{"compound": "ZnMoN₂", "space_group": "#186", "system": "holes", "method": "HSE06+SOC", "Seebeck coefficient at 300 K (doping 1e+18 per cm³) [μV/K]": 413, "Seebeck coefficient at 300 K (doping 1e+19 per cm³) [μV/K]": 220, "Seebeck coefficient at 300 K (doping 1e+20 per cm³) [μV/K]": 70}
{"compound": "Li2CaGeO4", "space_group": "I-42m", "method": "r2SCAN", "remark": "signs depend on the cell's orientation", "ions' part of the Pockels coefficient (r63) [pm/V]": 0.93, "ions' part of the Pockels coefficient (r41) [pm/V]": 0.20}
{"compound": "BaGe₇P₁₂", "space_group": "#148", "system": "temperature: 300 K", "method": "r2SCAN", "lattice thermal conductivity within one 100 nm grain (a) [W/(m K)]": 2.4, "lattice thermal conductivity within one 100 nm grain (b) [W/(m K)]": 2.4, "lattice thermal conductivity within one 100 nm grain (c) [W/(m K)]": 1.9}
{"compound": "MnSe3O9", "space_group": "Cc", "method": "r2SCAN+U and HSE06", "electronic permittivity": 2.92, "ionic permittivity": 4.75, "refractive index": 1.71, "birefringence": 0.050, "reflectance below the gap": 0.068, "electronic polarisability [Å³ per formula unit]": 19.1}
{"compound": "ordered W₀.₂₅Mo₀.₇₅Se₂", "space_group": "#187", "system": "temperature: 600 K", "method": "r2SCAN+rVV10", "cubic forces at classical thermal displacements percent of harmonic": 17, "four phonon percent of heat carrying phonons scattering": 4, "tunnelling percent of conductivity": 0.00}
{"compound": "vasilite (Pd₁₆S₇)", "method": "r2SCAN", "highest phonon frequency [cm-1]": 387, "mean phonon frequency [cm-1]": 177, "Debye temperature of the mean phonon frequency [K]": 339, "widest phonon gap [cm-1]": 68, "zero point energy [meV/atom]": 32.9, "isochoric specific heat at 298 K [J/(g K)]": 0.276}
{"compound": "BaCu₂SnS₄", "space_group": "#5", "method": "r2SCAN", "largest shear thickness coupling k2 [%]": 2.0, "largest clamped film e31f [C/m²]": 0.27, "largest harvesting figure [GPa]": 0.79}
{"compound": "ordered BaTe₀.₅Se₂.₅", "space_group": "#8", "method": "HSE06+SOC", "undoped Seebeck coefficient (600 K) [μV/K]": -76, "undoped Seebeck coefficient (900 K) [μV/K]": -123}
{"compound": "SrGaAs", "space_group": "Pnma", "system": "at 600 K", "method": "r2SCAN+rVV10", "frequency below which heat is carried in 100 nm grains (50%) [cm-1]": 58, "frequency below which heat is carried in 100 nm grains (90%) [cm-1]": 128}
{"compound": "ZnFe₂(AsO₄)₂(OH)₂", "space_group": "#14", "method": "r2SCAN+U and HSE06", "highest polar longitudinal frequency [cm-1]": 3513}
{"compound": "SrMo2O4(AsO4)2", "space_group": "P21/c", "method": "r2SCAN", "mean longitudinal polar phonon [meV]": 52}
{"compound": "CaLaCrTiO₆", "space_group": "#7", "method": "r2SCAN+U", "mean phonon frequency (Ca) [cm-1]": 195, "mean phonon frequency (La) [cm-1]": 130, "mean phonon frequency (Cr) [cm-1]": 323, "mean phonon frequency (Ti) [cm-1]": 323, "mean phonon frequency (O) [cm-1]": 415}
{"compound": "MgBeSe₂", "space_group": "#122", "system": "temperature: 600 K", "method": "r2SCAN", "lattice thermal conductivity [W/(m K)]": 8.6, "isotopically pure lattice thermal conductivity [W/(m K)]": 8.9, "lattice thermal conductivity in 100 nm grains [W/(m K)]": 5.3, "lattice thermal diffusivity [mm²/s]": 4.6, "isochoric heat capacity [MJ/(m³ K)]": 1.87, "heat capacity weighted anharmonic linewidth percent of frequency": 1.7}
{"compound": "CaSi(BO₃)₂", "space_group": "#148", "method": "r2SCAN", "electronic permittivity": 2.97, "ionic permittivity": 5.45, "refractive index": 1.72, "birefringence": 0.088, "reflectance below the gap": 0.070, "electronic polarisability [Å³ per formula unit]": 8.91}
{"compound": "AuAlS₂", "space_group": "#166", "system": "electrons", "method": "r2SCAN+SOC", "highest power factor over relaxation time (300 K) [×10¹⁰ W/(m K² s)]": 8.6, "highest power factor over relaxation time (600 K) [×10¹⁰ W/(m K² s)]": 23, "highest power factor over relaxation time (900 K) [×10¹⁰ W/(m K² s)]": 41}
{"compound": "GdCo₂B₂", "space_group": "#139", "method": "PBEsol", "phonon-limited resistivity at 300 K [μΩ cm]": 13}
{"compound": "fergusonite LaNbO4", "space_group": "C2/c", "method": "r2SCAN", "strongest Raman line [cm-1]": 803, "strongest Raman line percent of area": 23, "strongest Raman line efficiency [×10⁻⁹ per cm per sr]": 320, "total Raman efficiency [×10⁻⁹ per cm per sr]": 1400, "mean electronic permittivity": 4.41}
{"compound": "ordered CuGaTe₀.₅Se₁.₅", "space_group": "#5", "method": "r2SCAN+SOC", "remark": "The undoped crystal's own electrons and holes change the coefficient by 10 μV/K or more up to 10¹⁸ per cm³ at 600 K and up to 10¹⁹ at 900 K, and the second set's often at heavier doping and lower temperature too. Those values, of which some even have their sign reversed, hang on the gap, and on giving electrons and holes the same relaxation time. r2SCAN usually makes a gap too narrow. HSE06 gives these bands a gap of 1.22 eV", "undoped Seebeck coefficient (300 K) [μV/K]": -657, "undoped Seebeck coefficient (600 K) [μV/K]": -332, "undoped Seebeck coefficient (900 K) [μV/K]": -217}
{"compound": "ordered Hg₀.₅Zn₀.₅Te", "space_group": "#122", "system": "holes", "method": "HSE06+SOC", "Seebeck coefficient at 600 K (doping 1e+18 per cm³) [μV/K]": 535, "Seebeck coefficient at 600 K (doping 1e+19 per cm³) [μV/K]": 339, "Seebeck coefficient at 600 K (doping 1e+20 per cm³) [μV/K]": 158, "Seebeck coefficient at 600 K (doping 1e+21 per cm³) [μV/K]": 52}
{"compound": "WS2", "space_group": "P-6m2", "method": "r2SCAN+rVV10", "remark": "without LO-TO splitting", "highest zone-center phonon frequency [cm-1]": 439, "measured": "WS2 (P63/mmc): highest zone-centre phonon 438 cm⁻¹ (at 300 K, by infrared reflectance, on a pressed pellet)"}
{"compound": "YInSeS", "space_group": "#187", "method": "r2SCAN and r2SCAN+rVV10", "refractive indices for light polarised (across c)": 2.799, "refractive indices for light polarised (along c)": 2.972}
{"compound": "chalcopyrite InAlAs2", "space_group": "I-42d", "method": "r2SCAN+rVV10", "specific heat at 300 K [J/(g K)]": 0.314}
{"compound": "Li₃As", "space_group": "#194", "method": "r2SCAN", "mean phonon frequency (Li) [cm-1]": 316, "mean phonon frequency (As) [cm-1]": 134}
{"compound": "ZnAs2", "space_group": "P21/c", "method": "r2SCAN+SOC", "remark": "The undoped crystal's own electrons and holes change the coefficient by 10 μV/K or more up to 10¹⁸ per cm³ at 600 K and up to 10¹⁹ at 900 K, and the second set's often at heavier doping and lower temperature too. Those values hang on the gap, and on giving electrons and holes the same relaxation time. r2SCAN usually makes a gap too narrow. HSE06 gives these bands a gap of 0.91 eV", "undoped carriers of each sign (300 K) [per cm³]": 3.3e+14, "undoped carriers of each sign (600 K) [per cm³]": 1.5e+17, "undoped carriers of each sign (900 K) [per cm³]": 1.9e+18}